DFT results

antifluorite Mg₂Sn [Fm-3m, No. 225], under 3 GPa pressure by PBEsol (remark: doubtful) → density of states within about 0.2 eV of the Fermi energy 0.056 states/eV per atom
Mo₂As₂O [R-3m, No. 166] by PBE → density of states within about 0.2 eV of the Fermi energy 0.731 states/eV per atom
Heusler LiAg₂Sn by PBE → formation enthalpy -0.2 eV/atom
HfPtSi₂ [Pmn2₁, No. 31], -1.5% (100) biaxial strain by PBE → density of states within about 0.2 eV of the Fermi energy 0.326 states/eV per atom, energy relative to the unstrained structure 5.060 meV per atom, average in-plane stress (tensile positive) -3.349 GPa
MgAl2O4 [Imma], -1.2% biaxial strain in the (010) plane by rigid-ion Morse (force field) → frequency of the lowest Γ-point optical mode (negative values denote imaginary frequencies) 217.3 cm-1
YGdO3 [P3m1], +2% uniaxial strain along [1-100] by HSE06 → magnetization M 1.4 μ_B/atom
Zn8S5Se3 [P3m1] by WC → electron band mass 0.14 m_0
LiBiCl₄, nanosheet by PBEsol → computed minimum vertical band gap 3.116 eV
WMo₃Te₈ [Imm2, No. 44], under 6 GPa pressure by vdW-DF-cx → computed E_g 0.4 eV
rock-salt TiC [Fm-3m, No. 225] by PET-OMat-S (machine-learned potential) → atomic volume 10 Å3/atom [measured: volume = 10.13 Å³/atom (diffraction)]
PbCdSe₂ [R-3m, No. 166] by PBE → computed E_g 0.4 eV
CdSn₃O₄ [P4mm, No. 99] by LDA → hole effective mass (harmonic mean over directions) 0.907 m_0
HfNb3C2N2 [P-6m2] by PBE → density of states within about 0.2 eV of the Fermi energy 0.347 states/eV per atom, Hill-averaged shear modulus G_H 142.4 GPa, VRH Young's modulus 366.6 GPa, elastic modulus C11 534.8 GPa, elastic modulus C12 174.2 GPa, elastic modulus C13 142.9 GPa
K₂TaSbO₆ [Fm-3m, No. 225], under 9 GPa pressure by PBE → atomic volume 12 Å3/atom
Ru [Fm-3m] by RPBE → atomic volume 14 Å3/atom [measured: Ru (P63/mmc): volume = 13.57 Å³/atom (diffraction)]
Cs2Rb2Cl3Br [P4mm], -0.8% biaxial strain in the (100) plane by PBE → atomic volume 36 Å3/atom
AgIn [P4/mmm, No. 123] by PET-OMat-S (machine-learned potential) → atomic volume 21 Å3/atom
BaSrTi₂O₆ [P4/mmm, No. 123] by LDA → computed minimum vertical band gap 1.774 eV [measured: BaSrTi2O6 (alloy, Pm-3m): smallest direct gap = 3.96 eV (film, optical transmittance)]
VTa₂CN₂ [P3m1, No. 156] by PBEsol → atomic volume 10 Å3/atom
CrNi₃Tl₂Se₄ [P-4m2, No. 115], uniaxial ε_[001] = +1%, ε_⊥ = 0 by SevenNet-0 (machine-learned potential) (remark: doubtful: it relaxed to a cell whose proportions differ from the given one's by over 8%) → energy relative to the unstrained structure 0.244 meV per atom, uniaxial stress (tension positive) 0.369 GPa
SnSi₃Ge₄ [P-4m2, No. 115] by PET-MAD-S 1.6 (machine-learned potential) (remark: without LO-TO splitting) → highest optical phonon frequency at Γ 397 cm-1
In₂GaAlS₆ [P-6m2, No. 187], under 3 GPa pressure by HSE06@PBE → computed minimum vertical band gap 1.510 eV
GeBiSbTe₄ [R3m, No. 160], -0.8% strain applied along the [1-100] axis by rev-vdW-DF2 → mean strain normal to the load axis 0.250 %
WSe₃ [P-42₁m, No. 113], +0.8% (001) biaxial strain by r2SCAN → computed minimum vertical band gap 0.574 eV
SrBiTe₂F, nanosheet by PBEsol → mean NN distance 2.764 Å, geometric thickness (center to center of the outermost atoms) 12.79 Å, unit-cell edge length a 4.287 Å, Te-site bond distance averaged over the first neighbor shell 3.057 Å
tetragonal BaTiO3 [P4mm], +3% biaxial strain in the (100) plane, other dimensions held by B3LYP → computed E_g 3.5 eV [measured: unstrained BaTiO3 (P4mm): band gap = 3.23 eV]
WAl₄ [Cm, No. 8], uniaxial ε_[001] = +1%, ε_⊥ = 0 by PET-OMAD-S (machine-learned potential) → energy relative to the unstrained structure 1.084 meV per atom, uniaxial stress (tension positive) 2.132 GPa
Ga₂SeTe₂ [C2/m, No. 12] by PBE+D3(BJ) → Ga-site bond distance averaged over the first neighbor shell 2.679 Å
RhAgCuIn [Pmmm, No. 47] by vdW-DF-cx → atomic volume 15 Å3/atom
GeSiO₄ [I4₁md, No. 109], using the SnSiO₄ cell parameters by HSE06@PBE → computed minimum vertical band gap 2.526 eV
Ta₃NbO₁₀ [Pmm2, No. 25], +4.5% strain applied along the [001] axis by PBE → computed E_g 1.9 eV
fcc Cu, +1% (001) biaxial strain by PBEsol (remark: doubtful: the differences between the cells may be largely numerical noise or rounding) → density of states within about 0.2 eV of the Fermi energy 0.299 states/eV per atom